First-principles data

According to DFT-LDA, Br1 I1 Sn1 in Pnma has a directionally averaged hole effective mass (harmonic mean) of 0.446 m_e, a VRH shear modulus G of 11.01 GPa, a Hill-averaged Young's modulus of 28.00 GPa and a ν$_{VRH}$ of 0.271.
According to PET-OMAD-S (machine-learned potential), Rh$_{2}$In$_{2}$Sn intermetallic in P$\bar{3}$m1 has an E$_{f}$ of -0.44 eV atom⁻¹.
According to r2SCAN meta-GGA, NbRu$_{2}$Al intermetallic in Fm$\bar{3}$m has an E$_{f}$ of -0.76 eV atom⁻¹.
At the HSE06 hybrid DFT level, the rubidium lithium holmium fluoride Rb$_{2}$LiHoF$_{6}$ in Fm$\bar{3}$m shows a calculated energy band gap of 7.86 eV.
At the r2SCAN meta-GGA level, rock-salt HfN in Fm-3m shows a mean density of states in a window of roughly ±0.2 eV centred on E$_{F}$ of 0.293 states/eV per atom, an average Fermi velocity of 11.21 10⁵ m/s, a VRH shear modulus G of 170.8 GPa, a Hill-averaged Young's modulus of 428.8 GPa, a C$_{11}$ of 630.3 GPa and a C$_{12}$ of 122.8 GPa. Experiment gives it a shear modulus of 202 GPa (cubic), a Young's modulus of 411 GPa (rock salt), a C11 of 679 GPa (295 K, neutron scattering) and a C12 of 119 GPa (rock salt).
At the DFT (PBEsol) level, C1 Fe6 Ge2 in P$\bar{6}$2m shows a mean density of states in a window of roughly ±0.2 eV centred on E$_{F}$ of 0.762 states/eV per atom, a spin polarization P close to the Fermi level of -59.28 %, a VRH shear modulus G of 80.03 GPa, a Hill-averaged Young's modulus of 214.1 GPa, a C$_{11}$ of 307.3 GPa and a C$_{12}$ of 203.5 GPa.
According to HSE06 hybrid DFT, the platinum selenide PtSe$_{2}$ in P6$_{3}$/mmc has a calculated energy band gap of 0.00 eV. Measurements on PtSe2 (1T, P-3m1) find a band gap of 0.62 eV (film, bilayer, scanning tunneling spectroscopy).
At the r²SCAN+rVV10 level, the zinc mercury telluride Zn$_{2}$HgTe$_{3}$ in P1 shows an E$_{f}$ of -0.29 eV atom⁻¹.